Calculated properties

Compound  Symmetry  Functional  Remark  V/N [Å³/atom]  lab value
RuFe₂Pd  P4/mmm, #123  MACE-MPA-0 (machine-learned potential)  not the ground state  13.7  -
α-ZrSi  -  GGA-PBEsol  -  17.3  volume = 17.41 Å³/atom (diffraction)
Ti4CN3  Pm-3m  PET-OMAD-S (machine-learned potential)  -  9.4  -
SnGeSi4O12  C2  SevenNet-l3i5 (machine-learned potential)  -  14.2  -
chalcopyrite CdSiAs2  I-42d  GGA-PBE  -  24.8  -
TlInF₆  R3̄, #148  MACE-MPA-0 (machine-learned potential)  -  16.9  -
SiGe₇  P4̄3m, #215  GFN1-xTB (tight binding)  -  24.0  -
A15 Nb₃Ga  -  r²SCAN+rVV10  -  17.1  volume = 17.21 Å³/atom (diffraction)
CsScMo₂O₈  P3̄m1, #164  GGA-PBE  -  21.0  -
SnO₂  P3₂21, #154  r²SCAN  -  16.6  SnO2 (P42/mnm): volume = 11.97 Å³/atom (diffraction)
HfSiO₄  I4₁md, #109  GGA-PBE  -  10.3  HfSiO4 (I41/amd): volume = 10.73 Å³/atom (diffraction)
Mg4Se3S  Pm-3m  DFT-LDA  -  19.5  -